BaZr0.238Sn0.762O3 [Pm-3m, #221], randomly mixed alloy | DFT-r2SCAN | heat of formation: -2.74 eV per atom
(001)-oriented double perovskite Ca2FeSbO6 surface, terminated by Ca2O2 over 2 O, from the bulk band edges | r2SCAN+U | EA: 1.88 eV
alpha-alumina, Zr–Ge defect pair (Zr_Al–Ge_Al) | DFT-HSE06 (remark: some electrons of Ge_Al–Zr_Al(-3) may be the host's own) | triple acceptor level (2-/3-) above E_v: 7.93 eV | triple acceptor level (2-/3-) below E_c: 0.17 eV
C28H16Cu2FeN12 [P-1, #2], vacant H site (Va_H), site 2i at 0.17 0.49 0.91 | DFT-HSE06 | acceptor ionization energy (0/-): 1.55 eV | acceptor level (0/-) below E_c: 1.17 eV
(10-11)-oriented SrAs2O6 surface [P-31m, #162], terminated by 2 O over As, from the bulk band edges | DFT-r2SCAN | EA: 3.56 eV
CoSn-type iron monostannide, single sulfur impurity atom | DFT-r2SCAN (remark: it replaces Sn) | solution enthalpy at the solid solubility limit: 0.73 eV | volume change of the host lattice: -5.0 Å³ per solute atom | solute magnetic moment: 0.2 μB
rock-salt CaSe [Fm-3m], Br on Se's site | r2SCAN+rVV10 with HSE06 band edges | donor level (+/0) above E_v: 2.92 eV | donor ionization energy (+/0): 0.05 eV
Hg2(AsO4)F [C2/c, #15], F-site S (S_F), in equilibrium with the phases into which the crystal would decompose | r2SCAN with HSE06 band edges (remark: further charges may be stable) | formation energy E_f of the defect with charge +2 for a Fermi level at the top of the valence band: 4.01 eV | formation energy E_f of the defect with charge +1 for a Fermi level at the top of the valence band: 4.52 eV | formation energy E_f of the defect with charge 0 for a Fermi level at the top of the valence band: 5.76 eV | formation energy E_f of the defect with charge -1 for a Fermi level at the top of the valence band: 6.92 eV
FeSn0.5Zr1.5 [I4/mcm, #140], randomly mixed alloy | DFT-r2SCAN (remark: The cell didn't keep the structure that is given, since it was strained by 8%, so its values are those of a distorted form) | heat of formation: -0.09 eV per atom
α-quartz SiO2 [P3221], C on O's site next to a vacancy of O | PBE0 (remark: C_O–v_O(-2) has rearranged away from the named sites) | binding energy of the complex (C_O′′ + Va_O^× → (C_O-Va_O)′′, energy released on pairing): 1.14 eV
Cu2AlBS4 [I-4, #82], B-site Si (Si_B) | r2SCAN with HSE06 band edges | transition level (+/-) above E_v: 2.40 eV | transition level (+/-) below E_c: 0.61 eV
MgCN2 [R-3m], Li on Mg's site, in the growth that favours it most | r2SCAN with HSE06 band edges (remark: further charges may be stable) | formation energy (E_F = E_g/2): 0.89 eV
SmRhSn [P-62m, #189], single ruthenium impurity atom | DFT-r2SCAN (remark: it replaces Rh) | solution enthalpy at the solid solubility limit: 0.01 eV | volume change of the host lattice: -0.3 Å³ per solute atom
(10-10)-oriented Ti2Ge surface [P-62m, #189], terminated by Ti over Ge, Ti and Ti2Ge | DFT-r2SCAN | average surface stress (f_xx + f_yy)/2 (positive in tension): 1.1 N/m
CuMg4O5 [C2/m, #12] | DFT-r2SCAN | mean atomic volume: 9.4 A^3/atom
MgCdTe2 [Cm, #8], H at an interstitial site (H_i) | r2SCAN+rVV10 with HSE06 band edges | transition level (+/-) above E_v: 1.18 eV | transition level (+/-) below E_c: 1.21 eV
copper zinc silicon sulfide [Pmn21, #31], S-site N (N_S), site 2a at 0 0.68 0.34 | r2SCAN with HSE06 band edges (remark: further charges may be stable) | photoluminescence linewidth at 300 K for recombination of a conduction-band electron with the defect in charge state 0: 0.27 eV
cesium hexafluorohafnate [P-3m1, #164], F-site S (S_F) | r2SCAN with HSE06 band edges (remark: further charges may be stable) | free-to-bound emission linewidth at 300 K (hole capture in charge state -1): 0.64 eV
monoclinic trirutile CrTa2O6 | r2SCAN+U | mean atomic volume: 11.6 A^3/atom [expt.: volume = 11.64 Å³/atom (diffraction)]
ZnBeGe2N4 [I-4, #82], N-site C (C_N) | DD-RSH-CAM | donor level (+/0) above E_v: 0.26 eV | donor ionization energy (+/0): 4.10 eV | acceptor ionization energy (0/-): 1.97 eV | acceptor level (0/-) below E_c: 2.39 eV
Ge(SO3)2 [P21/c, #14], O-site N (N_O), site 4e at 0.28 0.17 0.97 | DFT-HSE06 | donor level (+/0) above E_v: 1.60 eV | donor ionization energy (+/0): 3.47 eV | acceptor ionization energy (0/-): 2.50 eV | acceptor level (0/-) below E_c: 2.56 eV
MgZn3S4 [I-42m, #121], antisite Zn on the S sublattice (Zn_S) | r2SCAN with HSE06 band edges | zero-phonon line energy E_ZPL for capture of a hole by the defect with charge +1: 1.89 eV | reorganization energy for hole capture by the q = +1 defect: 0.77 eV | mean phonon energy E_ph for capture of a hole by the +1 charge state: 22 meV | S (Huang–Rhys, lower bound) for h⁺ capture at q = +1: 35.5 | classical NMP hole-capture barrier (initial charge state +1): 0.41 eV | PL band maximum ħω_max for radiative capture of a VBM hole in charge state +1: 1.12 eV
MgSiAsP [I212121], O on As's site | r2SCAN with HSE06 band edges | unpaired-electron count n_unp at a net charge of +1: 0.00 | unpaired-electron count n_unp at a net charge of 0: 1 | unpaired-electron count n_unp at a net charge of -1: 0.00
Ag0.1Cu0.9AlO2 [R-3m], random alloy | DFT-r2SCAN | mean nearest-neighbor Ag–O bond distance: 2.03 Å | mean nearest-neighbor Cu–O bond distance: 1.87 Å
CuAlBr4 [P-42c], Si on Al's site, in equilibrium with the phases into which the crystal would decompose | r2SCAN+rVV10 with HSE06 band edges | formation energy E_f of the defect with charge +1 for a Fermi level at the top of the valence band: 0.05 eV | formation energy E_f of the defect with charge 0 for a Fermi level at the top of the valence band: 2.18 eV | formation energy E_f of the defect with charge -1 for a Fermi level at the top of the valence band: 4.50 eV
Ni2In3 [P-3m1], (10-10) surface, ending in NiIn over NiIn | DFT-r2SCAN | WF: 4.25 eV
K5AgO2S [P4/mmm, #123], S-site F (F_S), in the growth that favours it most | r2SCAN+rVV10 with HSE06 band edges (remark: further charges may be stable) | formation energy E_f of the defect with charge +1 for a Fermi level at the top of the valence band: -0.65 eV | formation energy E_f of the defect with charge 0 for a Fermi level at the top of the valence band: 2.05 eV | formation energy E_f of the defect with charge -1 for a Fermi level at the top of the valence band: 5.26 eV
(10-10)-oriented La3PdAg2In3 surface [P-62m, #189], terminated by La over Ag | DFT-r2SCAN | average surface stress (f_xx + f_yy)/2 (positive in tension): 0.4 N/m
gallium arsenide, vacancy–vacancy defect pair (Va_Ga–Va_As) | DFT-HSE06 | metastable acceptor ionization energy (0/-): 0.99 eV | metastable acceptor level (0/-) below E_c: 0.36 eV | metastable double acceptor level (-/2-) above E_v: 0.51 eV | metastable double acceptor level (-/2-) below E_c: 0.83 eV
layered perovskite Ca3Ti2O7, O self-interstitial (O_i) | r2SCAN with HSE06 band edges | free-to-bound emission linewidth at 300 K (hole capture in charge state -2): 0.66 eV
LiCaYBr6 [P-31c, #163], vacant Br site (Va_Br) | r2SCAN+rVV10 with HSE06 band edges | zero-phonon line energy E_ZPL for capture of a hole by the defect with charge 0: 4.05 eV | reorganization energy for hole capture by the q = 0 defect: 1.20 eV | mean phonon energy E_ph for capture of a hole by the 0 charge state: 20 meV | S (Huang–Rhys, lower bound) for h⁺ capture at q = 0: 59.3 | classical NMP hole-capture barrier (initial charge state 0): 1.68 eV | PL band maximum ħω_max for radiative capture of a VBM hole in charge state 0: 2.84 eV
Mo2SeS3 [P3m1, #156], antisite Se on the Mo sublattice (Se_Mo), site 1b at 1/3 2/3 0.49 | r2SCAN+rVV10 with HSE06 band edges | unpaired-electron count n_unp at a net charge of +1: 1 | unpaired-electron count n_unp at a net charge of 0: 0.00 | unpaired-electron count n_unp at a net charge of -1: 1